formula, symmetry, case, functional, mean atomic volume [Å^3/atom], experimental value
cubic LaCr7O12, Im-3, -, GGA-PBEsol, 9.9, -
cubic ordered HfZrMo0.75W0.25Ir, P-43m, (001)-plane biaxial strain: +3%, r2SCAN+SOC, 18.4, -
monoclinic Fe3Pd8, C2/m, -, GGA-PBEsol, 13.9, -
rhombohedral SrMg2P2O8, R-3, -, MACE-MPA-0 (machine-learned potential), 11.8, -
tetragonal VZrCN, P4mm, -, optB88-vdW, 11.0, -
Co7Al2, P-3m1, -, GGA-PBEsol, 10.9, -
orthorhombic silver oxide (Ag2O), Pnma, -, GGA-PBEsol, 13.8, Ag2O (Pn-3m): volume 17.50 Å³/atom (diffraction)
rhombohedral Cu3In2Sn3, R-3m, -, LDA, 19.5, -